Simulation summary

Calculations on Hf₄InRh (#123) with r2SCAN yield an a-axis length of 3.251 Å, a lattice constant c of 11.57 Å, a mass density of 12.65 g/cm³ and an avg. NN distance r_NN of 2.956 Å.
Calculations on CaO₆Sr₅ (#12) with r2SCAN (remark: doubtful) yield an electron band mass of 0.52 m₀.
With PET-MAD-S 1.6 (machine-learned potential), we obtain for monoclinic O₃W (#14) (+1% uniaxial strain along [010]) (remark: without LO-TO splitting) a highest Γ-point phonon frequency of 1029 cm⁻¹.
Calculations on ordered Cd₀.₂Hg₀.₈S (#44) with BLYP yield a theoretical energy band gap of 0.00 eV.
With HSE06, we obtain for BeHgTe₄Zn₂ (#115) a mass density of 6.150 g/cm³, an avg. NN distance r_NN of 2.616 Å, an a-axis length of 4.303 Å, a lattice constant c of 12.40 Å and a ⟨d_NN⟩ (Be site, 4-fold coordination) of 2.516 Å.
With HSEsol, we obtain for AgAl₃Cu₂ScZr₂ (#38) an electronic density of states near the Fermi level (within about 0.2 eV) of 0.390 states/eV per atom.
When N2NaTa (R-3m) is measured, a = 3.13, c = 17.013 Å (293 K, powder X-ray diffraction). Calculations on N₂NaTa (#166) with r2SCAN yield an a-axis length of 3.124 Å, a lattice constant c of 16.88 Å, a mass density of 8.098 g/cm³ and an avg. NN distance r_NN of 2.204 Å.
Calculations on AgO₂Pd (#53) with MACE-MPA-0 (machine-learned potential) yield a heat of formation of -0.44 eV atom⁻¹.
Calculations on Mo7Ge (Pm-3) with r2SCAN yield a heat of formation of 0.02 eV atom⁻¹.
With optB88-vdW, we obtain for Co₂Fe₃ (#12) (+2.4% biaxial strain in the (001) plane) a magnetic moment of 2.25 μ_B/atom.
Calculations on NbO₄Ti (#65) with r2SCAN yield a mean atomic volume of 11.1 Å^3/atom.
Calculations on MgZn3Te4 (R3m) with r2SCAN yield a wavenumber of the lowest-lying optical phonon at the Brillouin zone centre (negative if imaginary) of 31.99 cm⁻¹.
Calculations on ordered MgS₀.₈Te₀.₂ (#119) with r2SCAN+D3(BJ) yield a wavenumber of the lowest-lying optical phonon at the Brillouin zone centre (negative if imaginary) of 53.00 cm⁻¹, a mean clamped-ion dielectric constant of 4.091, a polarization-averaged long-wavelength refractive index of 2.023 and a birefringence (n_e − n_o) of -0.004.
Calculations on InBi (P4/nmm) (+1.6% biaxial strain in the (001) plane) with PBEsol yield a lattice strain perpendicular to the (001) planes of -2.353 %.
Calculations on FeGe₃Ir₄ (#123) with PBEsol (remark: doubtful: the cell is unstable against strain in DFT) yield an elastic modulus C11 of 160.6 GPa, an elastic modulus C12 of 353.0 GPa, an elastic modulus C13 of 181.9 GPa, an elastic modulus C33 of 366.0 GPa and an elastic modulus C44 of 47.67 GPa.
Calculations on CaHg₂Te₅Zn₂ (#160) with r2SCAN yield a hole eff. mass (directional harmonic avg.) of 0.271 m₀.
Calculations on AuCuSc₂Te₄ (#121) with PBEsol yield a theoretical minimum direct band gap of 0.666 eV.
With r2SCAN+SOC, we obtain for CaZrTiPt2 (I-4m2) a heat of formation of -0.89 eV atom⁻¹.
In experiments on unstrained CdSe (P63mc), the volume is 28.05 Å³/atom (diffraction). With r2SCAN, we obtain for wurtzite CdSe (P63mc) (+2% uniaxial strain along [1-100]) a mean atomic volume of 29.1 Å^3/atom.
With r2SCAN, we obtain for Ta4ZrNbC2N4 (Cm) a mean atomic volume of 12.0 Å^3/atom.
With PET-MAD-S 1.6+D3(BJ) (machine-learned potential), we obtain for I₄Na₃Tl (#65) a bulk modulus B_0 of 19 GPa.
Calculations on MgIn2SnS4 (I-42m) with PET-OMAD-S (machine-learned potential) yield a heat of formation of -0.58 eV atom⁻¹.
Calculations on Ba2LaNbO6 (C2/m) (-2% uniaxial strain along [100]) with PET-MAD-S 1.6 (machine-learned potential) (remark: without LO-TO splitting) yield a highest Γ-point phonon frequency of 752 cm⁻¹.
With AM05, we obtain for NiCuIn (Amm2) an electronic density of states near the Fermi level (within about 0.2 eV) of 0.435 states/eV per atom.
Calculations on Cs₂F₅Mo (#123) (-0.75% biaxial strain in the (001) plane) with HSE06 (remark: not the ground state) yield a mean atomic volume of 23.5 Å^3/atom.
With PET-OMat-S (machine-learned potential), we obtain for Hg₂MgSe₄Zn (#111) (remark: without LO-TO splitting) a highest Γ-point phonon frequency of 267 cm⁻¹.
Calculations on Mg2ZnO3 (I4/mmm) (+2.4% uniaxial strain along [110], other dimensions held) with PBE0 yield a theoretical minimum direct band gap of 5.651 eV.
With r2SCAN, we obtain for GaMgPt₂ (#123) an ab-plane electron-phonon resistivity at 300 K of 6.184 uOhm cm, a c-axis electron-phonon resistivity at 300 K of 5.828 uOhm cm, a λ of 0.256 and an electronic MFP λ_e (T = 300 K) of 27.07 nm.
Calculations on HgMg₃Se₃Te (#156) (+1.2% biaxial strain in the (11-20) plane) with PBEsol+D3 yield a mean atomic volume of 27.8 Å^3/atom.
With r2SCAN, we obtain for CaGe₂Y (#38) (on the lattice of CaYSi2) an electronic density of states near the Fermi level (within about 0.2 eV) of 0.502 states/eV per atom, a mean Fermi velocity ⟨v_F⟩ of 3.910 10⁵ m/s, an unscreened plasma energy averaged over polarisation directions of 3.394 eV and a bulk resistivity × MFP, directional mean of 19.95 10⁻¹⁶ Ω m².
With PBEsol, we obtain for Cs₂Cu₂SSe (#38) (remark: without LO-TO splitting) a highest Γ-point phonon frequency of 409 cm⁻¹.
Calculations on MoZn₄Zr (#216) with PBEsol yield a wavenumber of the lowest-lying optical phonon at the Brillouin zone centre (negative if imaginary) of 99.95 cm⁻¹.